{"compound": "tetragonal TiW2Al5", "space_group": "P4/mmm", "method": "EAM (force field)", "remark": "without LO-TO splitting", "highest phonon wavenumber at q = 0 (without LO–TO splitting) [cm^-1]": 282}
{"compound": "orthorhombic BaLuLiS2Te", "space_group": "Cmcm", "method": "hybrid DFT (HSE06)", "calculated bandgap [eV]": 1.88}
{"compound": "monoclinic Ag3PTe2S2", "space_group": "Pc", "method": "DFT (r2SCAN)", "calculated bandgap [eV]": 1.05}
{"compound": "orthorhombic W2Ru5Pt", "space_group": "Amm2", "method": "OFR2", "density of states within about 0.2 eV of the Fermi energy [states/eV per atom]": 0.651}
{"compound": "trigonal AuPbBi", "space_group": "P3m1", "system": "on the lattice of AuSnBi", "method": "hybrid DFT (HSE06)", "density of states within about 0.2 eV of the Fermi energy [states/eV per atom]": 0.403, "mean carrier speed at the Fermi energy [10⁵ m/s]": 12.54}
{"compound": "La2AsN", "space_group": "R-3m", "method": "DFT (r2SCAN)", "atomic volume [Å^3/atom]": 23.6}
{"compound": "TiPd", "space_group": "P4/nmm", "method": "DFT (PBEsol)", "enthalpy of formation [eV/atom]": -0.53}
{"compound": "hexagonal CaMg6Lu", "space_group": "P-6m2", "method": "BEEF-vdW", "enthalpy of formation [eV/atom]": -0.03}
{"compound": "monoclinic InSc3STe5", "space_group": "Cm", "method": "r2SCAN+rVV10", "mean Sc-site bond distance (CN = 6) [Å]": 2.884}
{"compound": "rhombohedral Tl3WO3F3", "space_group": "R3", "system": "at 8 GPa", "method": "BEEF-vdW", "electron effective mass [mₑ]": 0.72}
{"compound": "monoclinic Sr4SbPBr2", "space_group": "P21/m", "method": "AM05", "orientationally averaged effective hole mass (harmonic average) [mₑ]": 0.558}
{"compound": "α-NiS", "space_group": "P63/mmc", "system": "-0.75% biaxial strain in the (0001) plane", "observed": "unstrained NiS (P63/mmc): volume 13.60 Å³/atom (diffraction)", "method": "DFT (PBEsol)", "atomic volume [Å^3/atom]": 12.6}
{"compound": "orthorhombic ordered Cd0.4Mg0.6S0.6Se0.4", "space_group": "Imm2", "system": "-0.8% biaxial strain in the (010) plane", "method": "DFT (r2SCAN)", "atomic volume [Å^3/atom]": 24.8}
{"compound": "monoclinic MnCo2Se4", "space_group": "C2/m", "method": "DFT (r2SCAN)", "enthalpy of formation [eV/atom]": -0.46}
{"compound": "CdHg3STe3", "space_group": "Amm2", "method": "PET-OMat-S (machine-learned potential)", "remark": "without LO-TO splitting", "highest phonon wavenumber at q = 0 (without LO–TO splitting) [cm^-1]": 205}
{"compound": "monoclinic RbAg2AuS2", "space_group": "C2/c", "method": "DFT (LDA)", "orientationally averaged effective hole mass (harmonic average) [mₑ]": 0.518}